Simulation summary

LDA run on rock-salt GaTe [Fm-3m] finished: atomic volume = 24 A^3/atom [measured: GaTe (C2/m): volume 29.94 Å³/atom (diffraction)]
r2SCAN run on orthorhombic MgSiN2 [Pna21], at 6 GPa finished: atomic volume = 10 A^3/atom
LDA run on tetragonal Nb3ZnIn2 [P4/mmm] finished: atomic volume = 17 A^3/atom
TPSS run on tetragonal ordered NaMgAs0.5P0.5 [P-4m2] finished: atomic volume = 22 A^3/atom
PET-OMat-S (machine-learned potential) run on cubic Cs2NaTiCl6 [Fm-3m], at 3 GPa finished: atomic volume = 26 A^3/atom
PBEsol run on rhombohedral ordered Sr0.5Ca0.5S0.5Se0.5 [R3m] finished: atomic volume = 26 A^3/atom
rVV10 run on CdSnSSe [Pmm2] finished: atomic volume = 25 A^3/atom
SOGGA11 run on orthorhombic W4VB6 [Cmmm] finished: atomic volume = 10 A^3/atom
rSCAN run on cubic PdTe [Fm-3m] finished: atomic volume = 22 A^3/atom [measured: PdTe (P63/mmc): volume 21.17 Å³/atom (diffraction)]
PET-MAD-S 1.6 (machine-learned potential) run on cubic LaHg2Al [Fm-3m] finished: atomic volume = 24 A^3/atom
r2SCAN+D3(BJ) run on trigonal HfTiVTe6 [P3m1], (0001)-plane biaxial strain: -1.6% finished: atomic volume = 27 A^3/atom
LDA run on monoclinic Ca2N2S [C2/c], at 2 GPa finished: atomic volume = 16 A^3/atom
vdW-DF2 run on cubic Sr2CoPO6 [Fm-3m] finished: atomic volume = 12 A^3/atom
rVV10 run on cubic SiH4 [I-43m], (111)-plane biaxial strain: -2.4% (remark: doubtful: two programs disagree under rVV10) finished: atomic volume = 12 A^3/atom
PBEsol run on orthorhombic TaTi3C2Ge2 [Pmm2], +1.6% [001] uniaxial strain finished: atomic volume = 14 A^3/atom
r2SCAN run on rhombohedral Y8FeSb3Te4 [R-3m] finished: atomic volume = 29 A^3/atom